PBE gives cubic BaZrO3 [Pm-3m] (at 5 GPa) (remark: without LO-TO splitting) a highest-frequency Γ mode without LO–TO splitting of 515 cm^-1. As measured, BaZrO3 (cubic perovskite, Pm-3m) at ambient pressure has a highest zone-centre phonon of 520 cm⁻¹ (ceramic, IR spectroscopy).
SevenNet-0+D3(BJ) (machine-learned potential) gives In2Ga5N7 [I-4m2, no. 119] a bulk elastic modulus of 165 GPa.
r2SCAN predicts that BaCrSb2 [I4/mmm, no. 139] (uniaxial strain ∥ [100]: +2.4%) has a calculated bandgap energy of 0.0 eV.
PBE+D3 predicts that Na3SbSeS3 [R3m, no. 160] has a hole effective mass (harmonic mean over directions) of 0.942 m_0.
PBEsol predicts that In3Ga2AlP6 [P3m1, no. 156] has a calculated bandgap energy of 0.7 eV.
PET-OMat-S (machine-learned potential) predicts that Mn2CO [R-3m, no. 166] has a volume of 10 A^3/atom.
PET-OMat-S+D3(BJ) (machine-learned potential) predicts that In5P4As [I-4, no. 82] has a VRH shear modulus G of 29.64 GPa, a Hill-averaged Young's modulus of 76.64 GPa, a second-order elastic constant C11 of 94.23 GPa, a second-order elastic constant C12 of 41.21 GPa, a second-order elastic constant C13 of 49.27 GPa and a second-order elastic constant C33 of 86.98 GPa.
PBE gives CaMnAsBi [I4/mmm, no. 139] (+4.5% biaxial (001) strain at constant perpendicular cell length) a maximum atom-resolved spin moment of 3.682 μ_B, an E_strain of 35.68 meV/atom and an average in-plane normal stress (+ tensile, − compressive) of 4.739 GPa.
rSCAN predicts that MgGa2SiO6 [P-6m2, no. 187] (pressure: 3 GPa) has a calculated direct band gap of 1.173 eV.
PBEsol predicts that SrBaRu2O6 [P4/mmm, no. 123] (under biaxial strain of -0.5% in the (001) plane) has a DOS near E_F (about ±0.2 eV) of 0.523 states/eV per atom, a degree of spin polarisation around E_F of 5.86 %, a maximum atom-resolved spin moment of 1.132 μ_B and an average in-plane normal stress (+ tensile, − compressive) of -1.992 GPa.
PBEsol gives GaInAsSb [C2/m, no. 12] (pressure: 2 GPa) a DOS near E_F (about ±0.2 eV) of 0.372 states/eV per atom.
HSE06@PBE predicts that LiCaN [Pnma] (-1% biaxial strain in the (001) plane) has a calculated bandgap energy of 2.6 eV.
r2SCAN predicts that orthorhombic Ag2SO4 [Fddd, no. 70] (under biaxial strain of -3% in the (100) plane) has an a-axis lattice constant of 5.860 Å, a b of 10.64 Å, a cell length c of 12.14 Å, a density of 5.469 g/cm³, a mean nearest-neighbour (NN) spacing of 1.713 Å and a smallest first-neighbour distance of sulfur of 1.482 Å. Experiment gives Ag2SO4 (oF56, Fddd) a = 5.82 Å (on the paper's own axes). Experiment gives unstrained Ag2SO4 (orthorhombic, Fddd) a density of 5.45 g/cm³.
TPSS predicts that rutile TiO2 (fixed MoO2 cell) has a calculated direct band gap of 1.656 eV. When unstrained TiO2 (rutile, P42/mnm) is measured, the smallest direct gap is 3.2 eV.
PBE+D4 gives Cd5S3Se2 [R3m, no. 160] (uniaxial strain ∥ [0001]: +0.75%) an average electron effective mass of 0.09 m_0.
PBE predicts that LaLuAl2O6 [I-42m, no. 121] (+3% biaxial (001) strain at constant perpendicular cell length) has an average electron effective mass of 0.86 m_0.